Simulation summary

Within r2SCAN, the (310) surface of YIn2P3O12 (Imma, orthorhombic) is found to have a surface energy of 0.9 J/m^2. The (210) surface of half-Heusler MnCoSb (F-43m) was studied in r2SCAN, where its vacuum work function equals 4.4 eV. Nb2O5 (P42/m, tetragonal) was studied in r2SCAN, where its net magnetization equals 0.0 Bohr magnetons per atom. Within r2SCAN, the (1-11) surface of Mg8Cd3InTe12 (P1) is found to have a surface energy of 0.4 J/m^2. Within r2SCAN+rVV10, SbAsO3 (P21/c, monoclinic) is found to have a mean atomic volume of 17 Å³ per atom. Measurements on it find a volume of 16.22 Å³/atom (diffraction). GeTe (P42/ncm, tetragonal) was studied in r2SCAN, where its net magnetization equals 0.0 Bohr magnetons per atom. Within r2SCAN, the (10-17) surface of LaYB2O6 (R-3, rhombohedral) is found to have a surface energy of 0.9 J/m^2. Within HSE06 with spin-orbit coupling, Zn2SbI (I-42d, tetragonal) is found to have an Eg,dir − Eg (HSE06+SOC) of 0.00 eV and a HSE06 band gap reduction due to spin-orbit coupling of 0.22 eV.